Calculations on tetragonal magnesium manganese fluoride MgMn$_2$F$_6$ (P4$_2$/mnm) with r²SCAN+U yield a largest sphere-integrated spin magnetic moment of 4.26 μ_B, a mean spin splitting ⟨ΔE$_s$⟩ of the filled bands (topmost 1 eV) of 0.060 eV, a mean spin-splitting energy over the first 1 eV of the unoccupied bands of 0.015 eV and an energy by which the best altermagnetic configuration is favored over the best non-altermagnetic one of 0.1 meV per magnetic atom. Calculations on tetragonal lanthanum iron iridium germanide La$_2$FeIr$_4$Ge$_3$ (P$\bar{4}$m2) with DFT (r2SCAN) yield a largest sphere-integrated spin magnetic moment of 3.04 μ_B. With r²SCAN+rVV10, we obtain for orthorhombic C$_3$H$_{10}$Mn$_2$N$_2$Se$_2$ (Cmc2$_1$) a largest sphere-integrated spin magnetic moment of 4.01 μ_B, a mean spin splitting ⟨ΔE$_s$⟩ of the filled bands (topmost 1 eV) of 0.001 eV, a mean spin-splitting energy over the first 1 eV of the unoccupied bands of 0.003 eV and an energy by which the best altermagnetic configuration is favored over the best non-altermagnetic one of 0.2 meV per magnetic atom. With r²SCAN+U, we obtain for rhombohedral LaFeO3 (R-3c) a largest sphere-integrated spin magnetic moment of 3.92 μ_B, a mean spin splitting ⟨ΔE$_s$⟩ of the filled bands (topmost 1 eV) of 0.018 eV, a mean spin-splitting energy over the first 1 eV of the unoccupied bands of 0.010 eV and an energy by which the best altermagnetic configuration is favored over the best non-altermagnetic one of 74 meV per magnetic atom. In experiments on LaFeO3 (Pnma), the ordered moment is 4.4 μB (for Fe, 110 K, neutron powder diffraction). With DFT (r2SCAN), we obtain for Sr2NiNpS5 (Cmc21) a largest sphere-integrated spin magnetic moment of 2.92 μ_B and an energy by which the best altermagnetic configuration is favored over the best non-altermagnetic one of -23 meV per magnetic atom. With r²SCAN+rVV10, we obtain for monoclinic potassium barium neptunium selenide K$_3$Ba$_2$NpSe$_6$ (C2/m) a largest sphere-integrated spin magnetic moment of 2.66 μ_B. With r²SCAN+U, we obtain for CoTa2O6 (P42/mnm) a largest sphere-integrated spin magnetic moment of 2.62 μ_B and an energy by which the best altermagnetic configuration is favored over the best non-altermagnetic one of -3.3 meV per magnetic atom. With r²SCAN+U, we obtain for triclinic rubidium cobalt fluoride RbCoF$_4$ (P$\bar{1}$) a largest sphere-integrated spin magnetic moment of 3.05 μ_B. With DFT (r2SCAN), we obtain for Zr3Mn2Ni (P4/mmm) a largest sphere-integrated spin magnetic moment of 3.62 μ_B. With r²SCAN+rVV10, we obtain for monoclinic Na$_3$UGe$_2$Te$_6$ (C2/m) a largest sphere-integrated spin magnetic moment of 1.71 μ_B. Calculations on orthorhombic BaFe$_2$OS$_2$ (Pmmn) with DFT (r2SCAN) yield a largest sphere-integrated spin magnetic moment of 2.94 μ_B and an energy by which the best altermagnetic configuration is favored over the best non-altermagnetic one of -23 meV per magnetic atom. In the lab, it shows an ordered moment of 3.17 μB (for Fe, 1.8 K, neutron powder diffraction). Calculations on Sc4CoPt2 (R-3m) with DFT (r2SCAN) yield a largest sphere-integrated spin magnetic moment of 1.27 μ_B.